Computed values

CoMnTe₂ in P-4m2, no. 115 | r2SCAN+rVV10 | maximum spin moment within an atomic sphere: 3.87 μB
ScUO4 in P21/c | r2SCAN+U | maximum spin moment within an atomic sphere: 0.89 μB | stabilization energy of the best altermagnetic state over the best competing magnetic state: -0.4 meV per magnetic atom
Mg₂Co₅InB₂ in P4/mbm, no. 127 | r2SCAN meta-GGA | maximum spin moment within an atomic sphere: 0.66 μB | average spin splitting in the highest 1 eV of occupied states: 0.018 eV | splitting between spin-up and spin-down bands averaged over the bottom 1 eV of empty states: 0.042 eV | max. current spin polarization P_max: 36 % | stabilization energy of the best altermagnetic state over the best competing magnetic state: 0.0 meV per magnetic atom
Ba₃InIr₂O₉ in P6₃/mmc, no. 194 | r2SCAN meta-GGA | maximum spin moment within an atomic sphere: 0.16 μB
Li₂TlPuO₆ in R3, no. 146 | r2SCAN meta-GGA | maximum spin moment within an atomic sphere: 1.19 μB
CsFeScTe₃ in P2₁/m, no. 11 | r2SCAN+rVV10 | maximum spin moment within an atomic sphere: 3.35 μB
LiMo₂O₄ in C2/c, no. 15 | r2SCAN+U | maximum spin moment within an atomic sphere: 1.68 μB | stabilization energy of the best altermagnetic state over the best competing magnetic state: -2.3 meV per magnetic atom
CoMnAlO₄ in P4₁22, no. 91 | r2SCAN+U | maximum spin moment within an atomic sphere: 3.36 μB | stabilization energy of the best altermagnetic state over the best competing magnetic state: -1.5 meV per magnetic atom
Ba₂CdNpO₆ in P2₁/c, no. 14 | r2SCAN+U | maximum spin moment within an atomic sphere: 1.06 μB | stabilization energy of the best altermagnetic state over the best competing magnetic state: -0.2 meV per magnetic atom
MnPdPtZn in I-4m2, no. 119 | r2SCAN meta-GGA | maximum spin moment within an atomic sphere: 4.05 μB
Cs2FeCuH6 in P-3m1 | r2SCAN meta-GGA | maximum spin moment within an atomic sphere: 0.97 μB
Hf₂CoIr in Fm-3m, no. 225 | r2SCAN meta-GGA | maximum spin moment within an atomic sphere: 1.62 μB
U₂Ir₂Sn in P4/mbm, no. 127 | r2SCAN meta-GGA | maximum spin moment within an atomic sphere: 1.77 μB | stabilization energy of the best altermagnetic state over the best competing magnetic state: -22 meV per magnetic atom
Hf2MoCo in Fm-3m | r2SCAN meta-GGA | maximum spin moment within an atomic sphere: 1.04 μB
ScCo in Cmcm, no. 63 | r2SCAN meta-GGA | maximum spin moment within an atomic sphere: 1.33 μB
FeAsO₄ in P6₄22, no. 181 | r2SCAN+U | maximum spin moment within an atomic sphere: 3.83 μB [observed: FeAsO4 (P21/c): ordered moment = 4.01 μB (for Fe, 4.2 K, time-of-flight neutron powder diffraction)]